When Ti6TaV7S26 [P-3] is calculated with DFT-r2SCAN, the crystallographic density D_x is 3.62 g/cm3, the energy relative to the most stable decomposition products is 35 meV/atom and the atomization energy per atom is 4.92 eV/atom.
We ran DFT-r2SCAN on Ba15GdMnSc15O40 [P1] and found that its ΔH_f is -3.38 eV/atom.
When Mg30SiTe32 [Cm] is calculated with r2SCAN+rVV10, the calculated E_gap is 1.25 eV.
We ran DFT-r2SCAN on Pt3Ag2 [Cmc2_1] and found that its net magnetization is 0.00 μB/atom.
We ran DFT-r2SCAN on ScPd4In3 [Im-3m] and found that its crystallographic density D_x is 9.66 g/cm3, its energy relative to the most stable decomposition products is 46 meV/atom, its atomization energy per atom is 4.13 eV/atom and its density of states at the Fermi energy is 0.45 per eV per atom.
We ran DFT-r2SCAN on the (0001) facet of Mn2Co8Ir10B [P-6m2] and found that its ΔE_H2O* (r2SCAN) is -0.57 eV, its ΔE_NH3* (r2SCAN) is -1.52 eV and its r2SCAN adsorption energy difference (H2O minus NH3) is 0.95 eV.
When Fe6CoGe [P4/mmm] is calculated with DFT-r2SCAN, the net magnetization is 2.22 μB/atom.
We ran DFT-r2SCAN on TiNiCu2 [Pmmn] and found that its crystallographic density D_x is 7.96 g/cm3, its energy relative to the most stable decomposition products is 11 meV/atom, its atomization energy per atom is 4.50 eV/atom and its density of states at the Fermi energy is 0.63 per eV per atom.
When Cu3Au-type MgPt3 (compare: mixture) is calculated with DFT-PBEsol, the PBEsol equilibrium volume is 14.94 Å3/atom and the E_form at the PBEsol level is -0.569 eV/atom. In the lab, it shows a formation enthalpy of -178 kJ/mol (powder, 298 K, solution calorimetry in tin). In the lab, MgPt3 (P4/mmm) shows a volume of 14.00 Å³/atom (diffraction).
We ran DFT-r2SCAN on NbSiP [C2/m] and found that its ΔH_f is -0.48 eV/atom.
We ran DFT-HSE06 on MgInGaS4 [P4_122] and found that its calculated E_gap is 2.06 eV.
We ran DFT-r2SCAN on Ti4Ni2Pt3 [Cmmm] and found that its crystallographic density D_x is 11.45 g/cm3, its energy relative to the most stable decomposition products is 43 meV/atom, its atomization energy per atom is 5.79 eV/atom and its density of states at the Fermi energy is 0.61 per eV per atom.
We ran r2SCAN+U on Ba3PtV4(PO4)8 [P1] (remark: the magnetic order is undecided) and found that its μ_0M is 0.04 T.
When RbMgAs [P4/nmm] is calculated with r2SCAN+rVV10, the B_0 is 29 GPa.
When Fe2VO4(AsO4) [Pmmn] is calculated with r2SCAN+U, the G is 57 GPa and the E-modulus is 142 GPa.
We ran DFT-r2SCAN on NbMn2Co4Bi4 [P4/mmm] and found that its cell volume per atom is 20.3 Å3/atom.